Simulation summary

crystal, symmetry, system, theory, remark, result, experimental value
O2Zr, "Pnma, orthorhombic", -, PBEsol, -, volume 21.0 Å³/atom, O2Zr (P21/c): volume 11.74 Å³/atom (diffraction)
MnAs4, P-1, -, PBEsol, -, volume 17.8 Å³/atom, -
Al4CoNiRu2, "R-3m, rhombohedral", +3.6% strain applied along the [0001] axis, PBE, -, lattice constant a 4.124 Å; lattice constant c 21.08 Å; density 6.859 g/cm³; mean distance to the nearest neighbour 2.525 Å; shortest distance from Co to its first shell of neighbours 2.521 Å; longest distance from Co to its first shell of neighbours 2.617 Å, -
B1 AlN, -, -4.5% equibiaxial strain in (110), LAK, -, lowest optical phonon at the zone centre (negative if imaginary) 519.6 cm⁻¹, -
KTaO3, Pm-3m, -, PBE0, -, calculated band gap 4.25 eV, band gap 3.4 eV
O2V, "I4/mmm, tetragonal", +1% equibiaxial strain in (100), MACE-MPA-0 (machine-learned potential), -, "energy relative to the unstrained cell 0.881 meV/atom; mean in-plane stress, positive in tension 0.590 GPa", -
CoPtNi2, P4mm, -, PBE, -, volume 12.3 Å³/atom, -
Co6Ga2Mn3Si, "I4/mmm, tetragonal", -, MACE-MPA-0 (machine-learned potential), without LO-TO splitting, top optical phonon 312 cm-1, -
BaBi2Te4, -, 2D sheet, PBE0@PBE, -, calculated smallest direct gap 2.453 eV, -
Al2GaN4Y, "P-42m, tetragonal", strained +5.4% in shear between [110] and [001], PBE, -, calculated band gap 1.83 eV, -
HfO6Sr2Zr, "P4/mmm, tetragonal", -, PBE, -, density 6.237 g/cm³; mean distance to the nearest neighbour 2.252 Å; lattice constant a 4.160 Å; lattice constant c 8.322 Å; mean distance from the Zr site to its 6 nearest neighbours 2.081 Å, -
orthorhombic P2W, -, -1.2% equibiaxial strain in (001), PET-MAD-S 1.6 (machine-learned potential), -, volume 14.6 Å³/atom, unstrained P2W (Cmc21): volume 14.64 Å³/atom (diffraction)
Sn3SSe2, Immm, -, PBEsol, -, energy of formation -0.45 eV/atom, -
NbTeF2, P4/mmm, "+3.6% biaxial strain in the (001) plane, other dimensions held", PBEsol, -, lowest optical phonon at the zone centre (negative if imaginary) 69.46 cm⁻¹, -
CdZnSn2Sb4, I-4, -1% uniaxial strain along [100], MACE-MPA-0 (machine-learned potential), -, volume 34.0 Å³/atom, -
Co2NiSi, "Fm-3m, cubic", -, PBEsol, -, energy of formation -0.35 eV/atom, -